Calculated properties

WPO5 (space group #15), sulfur-on-oxygen substitution (site 1 of 3), 1 out of 20 / r2SCAN meta-GGA / near-Fermi-level density of states (DOS, window half-width ≈ 0.4 eV) 0.320 states/eV per atom
Hf3Cu4Si2 (space group P-62m), Ni substituting for Cu (12-fold site), 1 in 12 / GGA-PBEsol / near-Fermi-level density of states (DOS, window half-width ≈ 0.4 eV) 0.354 states/eV per atom
ScFeIrRh (110) surface (space group #216), film thickness 8.7 Å / r2SCAN meta-GGA / calculated energy band gap 0.0 eV
α-tellurium(IV) oxide, phosphorus-on-oxygen substitution, dopant: P, 3.12% / r²SCAN-L / net magnetic moment of the simulation cell (spin only) 1 Bohr magnetons / largest atomic spin magnetic moment 0.340 Bohr magnetons
6R-tantalum disulphide, hafnium-on-tantalum substitution (site 1 of 2), 1 out of 8 / BEEF-vdW (remark: doubtful: it includes the strain energy of another functional's geometry) / substitution energy E_sub -1.4 eV
Au2In3Sn (space group #115), neutral indium vacancy (site 1 of 3), 24-atom supercell, referenced to the pure elements / r2SCAN meta-GGA (remark: doubtful) / E_form 0.7 eV
ZnSi3O7 (space group #9), boron-on-silicon substitution (site 2 of 3), 1 out of 12 / HSE06 hybrid DFT / calculated widest band gap in the vicinity of the Fermi level 6.004 eV / calculated energy separation between the highest filled and lowest empty states 0.000 eV / net magnetic moment of the simulation cell (spin only) 1 Bohr magnetons / largest atomic spin magnetic moment 0.236 Bohr magnetons
CsAuSe2S (space group C2/c), (001) surface, 3.5 Å film / HSE06 hybrid DFT / ionization potential 5.3 eV
ScCuB (space group #63), neutral boron vacancy, 30-atom supercell, referenced to the pure elements / PET-OMAD-S (machine-learned potential) / E_form 2.7 eV
Sc4RuCu2Zn (space group #166), neutral antisite copper on the ruthenium sublattice, supercell of 32 atoms / HSE06 hybrid DFT / near-Fermi-level density of states (DOS, window half-width ≈ 0.4 eV) 0.521 states/eV per atom
HfFeGe (space group #139) / PBEsol+DMFT / maximum long-time d-shell magnetic moment in the paramagnetic phase 1.224 Bohr magnetons / largest instantaneous d-shell moment m_inst 2.054 Bohr magnetons / mass enhancement factor 2.642
RbScHgBr6 (11-20) surface (space group #149), film thickness 7.1 Å / HSE06 hybrid DFT / surface formation energy 0.0 J m⁻²
dilead trioxide (Pb2O3) (space group #148), (11-20)-oriented surface, film thickness 11.5 Å / DFT-LDA (remark: doubtful: it includes the strain energy of another functional's geometry) / surface formation energy 0.8 J m⁻²
WAlO4 (space group C2/m), V substituting for Al, 1 in 8 / r2SCAN meta-GGA / net magnetic moment of the simulation cell (spin only) 2 Bohr magnetons / largest atomic spin magnetic moment 1.582 Bohr magnetons
In2PBi (space group I-42d), (110) surface, 4.5 Å film / r2SCAN meta-GGA / avg. NN distance r_NN 2.601 angstrom / slab thickness between the outermost nuclei 3.403 angstrom / smallest interatomic separation 2.501 angstrom
Ni4SnGeS8 (space group F-43m) / GGA-PBEsol / near-Fermi-level density of states (DOS, window half-width ≈ 0.4 eV) 0.677 states/eV per atom / E_mix (ref. Ni2GeS4 and Ni2SnS4, both Fd-3m) 6.183 meV atom⁻¹
Ta4Pt5Zn (space group #123), palladium-on-platinum substitution (site 1 of 3), dopant: Pd, 10% / r2SCAN meta-GGA / unit-cell parameter a 2.818 angstrom / cell length c 19.82 angstrom / doped-site bond distance d_avg, averaged over the 12 nearest neighbours 2.838 angstrom / change in average atomic volume -0.145 %
Ag2In2GaSn3 (space group #21) / r2SCAN meta-GGA / near-Fermi-level density of states (DOS, window half-width ≈ 0.4 eV) 0.347 states/eV per atom
Ni2SiO4 (space group Fd-3m) / HSE06 hybrid DFT / largest atomic spin magnetic moment 1.742 Bohr magnetons [measured: Ni2SiO4 (Pnma): ordered moment = 2.08 μB (for Ni, the larger of two sites' moments, at 2 K, by neutron diffraction, on a powder)]
SnGe5Si2 (space group P3m1), Ga substituting for Si (site 4 of 4), 1 in 12 / r²SCAN+rVV10+SOC (remark: doubtful: it includes the strain energy of another functional's geometry) / substitution energy E_sub -0.3 eV
CuHg2AlSe4 (space group #82) / MACE-MPA-0 (machine-learned potential) / V/N 26 Å³ per atom
Pb2SeTe (110) surface (space group #10), film thickness 11.5 Å / DFT-LDA / ionization potential 4.9 eV
Ta2Nb4CN5 (space group #12), neutral niobium vacancy (next to 6 N), supercell of 36 atoms / HSE06 hybrid DFT / near-Fermi-level density of states (DOS, window half-width ≈ 0.4 eV) 0.211 states/eV per atom
Sr2AuZn4Al3 (space group P-4m2), neutral Al vacancy (4-fold site), 40-atom cell, from the pure elements / HSE06 hybrid DFT (remark: doubtful: it includes the strain energy of another functional's geometry) / E_form 0.9 eV